DFT results

HSE06 hybrid DFT gives GeSi2 (space group Imma, No. 74) (external pressure of 2 GPa) a computed smallest direct gap of 1.540 eV.
DFT-LDA predicts that magnesium nitride (space group P6_3/mmc, No. 194) ((0001) biaxial strain, ε = -0.75%) has a computed smallest direct gap of 1.603 eV. As measured, unstrained Mg3N2 (anti-bixbyite, Ia-3) has a band gap of 2.8 eV.
PBEsol+D3(BJ)+SOC predicts that BeTe (space group F-43m) (-2.25% uniaxial strain along [110]) has a computed smallest direct gap of 3.026 eV. Experiment gives unstrained BeTe (F-43m) a smallest direct gap of 4.1 eV (298 K).
HSEsol predicts that titanium trisulfide (space group Cmcm, No. 63) ((010) biaxial strain, ε = +1.5%) has a computed smallest direct gap of 0.998 eV. In experiments on unstrained TiS3 (P21/m), the band gap is 1.0 eV.
r2SCAN+D4 predicts that Ca3S2Te (space group P-3m1, No. 164) ((0001) biaxial strain, ε = -2.25%) has a computed smallest direct gap of 2.248 eV.
DD-PBE0 gives AgKF2 (space group P6_3/mmc, No. 194) ((11-20) biaxial strain, ε = -1.5%) a computed smallest direct gap of 6.355 eV.
HSE06 hybrid DFT gives Zn2Sr2O2SeTe (space group P3m1, No. 156) a computed smallest direct gap of 1.947 eV.
r2SCAN+rVV10 gives Cu2SiS3 (space group Cmc2_1, No. 36) a computed smallest direct gap of 1.749 eV. Experiment gives Cu2SiS3 (Cc) a band gap of 2.56 eV (powder).
B3LYP predicts that MgZnO2 (space group P4/mmm) (-1.5% uniaxial strain along [110]) has a computed smallest direct gap of 5.099 eV. Measurements on MgZnO2 (alloy, P63mc) find a band gap of 4.5 eV (film).
HSE06 hybrid DFT gives CsLiSnBr4Cl2 (space group C2) (-3% biaxial strain in the (001) plane) a computed smallest direct gap of 3.486 eV, an energy relative to the unstrained cell of 4.921 meV/atom and a mean in-plane stress, positive in tension of -0.754 GPa.
evGW0@PBEsol gives Cd2CaLi2Te4 (space group C2/m, No. 12) a computed smallest direct gap of 2.415 eV.
GW (G0W0@r2SCAN) predicts that Zn2Pb3STe4 (space group Cm, No. 8) has a computed smallest direct gap of 1.303 eV.